Simulation summary

- rock-salt TiN (space group Fm-3m), -3.6% uniaxial strain along [110], other dimensions held: r2SCAN meta-GGA electronic DOS in a window of about ±0.2 eV centered on the Fermi energy 0.389 states/eV per atom, avg. Fermi velocity vF 7.474 10⁵ m/s, unscreened plasma energy averaged over polarisation directions 8.096 eV, direction-averaged resistivity scaling figure of merit (ρ0λ) 5.886 10⁻¹⁶ Ω m², elastic strain energy 22.68 meV per atom, stress along the uniaxial loading direction (positive for tension) -22.36 GPa; vs measured: unstrained TiN (Fm-3m): plasma energy 7 eV
- cubic CdF2, (001) in-plane biaxial strain of +1.6%: DFT (PBEsol) (remark: without LO-TO splitting) highest-frequency Γ mode without LO–TO splitting 315 1/cm; vs measured: unstrained CdF2 (Fm-3m): highest zone-centre phonon 315 cm⁻¹ (300 K, Raman scattering)